Computed values

crystal & symmetry & system & functional & result & experiment \\
\hline
Cu$_{3}$AsS$_{2}$ & Imm2, No. 44 & - & G₀W₀@r2SCAN & inelastic lifetime τ of 2 eV electrons in the G0W0 approximation 6.8 fs; G₀W₀ IMFP for 2 eV electrons 4.3 nm; G₀W₀ IMFP for 5 eV electrons 2.1 nm; hot-hole lifetime at 2 eV (G0W0) 2.5 fs; hole IMFP at 2 eV (G0W0) 0.4 nm & - \\
CaCoTi2O6 & R3 & - & r2SCAN+U & G 70 GPa; tensile modulus 185 GPa & - \\
LuAgS$_{2}$ (lutetium silver sulfide) & I4$_{1}$md, No. 109 & - & r2SCAN+rVV10 & enthalpy of formation -1.50 eV atom⁻¹ & - \\
LuSc$_{5}$Au$_{6}$Sb$_{8}$ (lutetium scandium gold antimonide) & R3m, No. 160 & - & r2SCAN+rVV10 & total magnetic moment per atom 0.00 μB/atom & - \\
NH$_{4}$CuSO$_{3}$ & R$\bar{3}$, No. 148 & element: O, hole: whole & DFT (r2SCAN) & E(first peak) − E(first inflection) 1.8 eV & - \\
rhombohedral FeBiO$_{3}$ & R3c, No. 161 & - & HSE06, on the structure from r2SCAN+U, of the electrons alone, at long wavelengths & index of refraction calculated with HSE06 2.513; Δn (HSE06) 0.123 & size of the birefringence = 0.34 (at 550 nm, optically negative, 297 K, retardation measured on an oblique cut); FeBiO3 (R3c): refractive index = 2.6 (film, at 635 nm, approximate, on quartz, grown at 700 °C, transmission) \\
Ni$_{2}$BeAl intermetallic & Fm$\bar{3}$m, No. 225 & spin-orbit: if heavy & DFT (r2SCAN) & electrical resistivity of a square nanowire 8 nm wide at 300 K (r2SCAN, with any SOC correction) 15.2 micro-ohm cm & - \\
Ni$_{6}$SiO$_{8}$ & Fm$\bar{3}$m, No. 225 & - & hybrid DFT (HSE06) & theoretical minimum direct energy gap 5.06 eV; ρ$_{calc}$ 5.97 g/cm3; decomposition energy (negative if stable) 7 meV per atom & - \\
SrLaAlSiO6 & F-43m & - & DFT (r2SCAN) & G 147 GPa; tensile modulus 359 GPa & - \\
GaSiCN & R3m, No. 160 & - & r2SCANh & theoretical minimum direct energy gap 3.99 eV; ρ$_{calc}$ 4.81 g/cm3; decomposition energy (negative if stable) 76 meV per atom & - \\
CaSc$_{3}$O$_{5}$ (calcium scandium oxide) & Cmcm, No. 63 & (130) slab & DFT (r2SCAN) & vacuum work function 2.31 eV & - \\
Mo$_{2}$Pt intermetallic & Cmcm, No. 63 & - & DFT (r2SCAN) & total magnetic moment per atom 0.00 μB/atom & - \\
Be$_{2}$ZnAs$_{2}$ (beryllium zinc arsenide) & P$\bar{4}$2$_{1}$m, No. 113 & temperature: 300 & hybrid DFT (HSE06) & largest eigenvalue of the κ$_{l}$ tensor at 300 K (HSE06 + BTE) 8.33 W/(m K); average isotopically pure lattice thermal conductivity at 300 K (BTE, HSE06) 8.12 W/(m K); fraction of the scattering of heat-carrying phonons arising from four-phonon (4ph) processes in an HSE06 Boltzmann transport calculation at 300 K 7.3 %; κ-weighted median phonon MFP (HSE06, BTE, 300 K) 97.3 nm; lattice contribution to the a-axis thermal conductivity at 300 K (HSE06 + BTE) 7.84 W/(m K); b-axis lattice thermal conductivity at 300 K (HSE06, phonon BTE) 7.84 W/(m K) & - \\
MgLa$_{2}$SiO$_{6}$ & R$\bar{3}$, No. 148 & (01$\bar{1}$5) slab & DFT (r2SCAN) & specific surface energy 1.46 J/m² & - \\
BeSiP$_{2}$ & Pmc2$_{1}$, No. 26 & - & DFT (r2SCAN) & enthalpy of formation -0.43 eV atom⁻¹ & - \\
K2Ge2TaNbO10 & Pc & - & GW (G₀W₀@r2SCAN) & theoretical E$_{g}$ 5.94 eV & - \\
Ti$_{2}$NaBrCl$_{8}$ & C2/c, No. 15 & - & r2SCAN+U+rVV10 & bulk modulus K 17 GPa & - \\
IrAlSi6 & R-3 & gap: HSE06, wavelength: 633, thickness: 500 & DFT (r2SCAN) & theoretical Kane parameter E$_{p}$ for the transition across the lowest direct bandgap 0.70 eV & - \\
ZnAl2SiN4 & P21 & (101) surface & DFT (r2SCAN) & specific surface energy 1.91 J/m² & - \\
NbMoTcS$_{6}$ (niobium molybdenum technetium sulfide) & P1, No. 1 & - & HSE06+D3 & theoretical minimum direct energy gap 1.34 eV; ρ$_{calc}$ 5.27 g/cm3; decomposition energy (negative if stable) -11 meV per atom & - \\
rock-salt LaP & Fm$\bar{3}$m, No. 225 & - & DFT (r2SCAN) & cell volume per atom 28.0 Å³/atom & volume = 27.34 Å³/atom (diffraction) \\
Mg$_{4}$Pt$_{2}$H (magnesium platinum hydride) & I$\bar{4}$2m, No. 121 & - & DFT-PBEsol & G 38 GPa; tensile modulus 99 GPa & - \\
RbSbTeSe & P1 & (010) surface & r2SCAN+rVV10 & specific surface energy 0.19 J/m² & - \\
SrOs$_{3}$RhB$_{4}$ (strontium osmium rhodium boride) & P2, No. 3 & (10$\bar{1}$) slab & DFT (r2SCAN) & specific surface energy 1.75 J/m² & - \\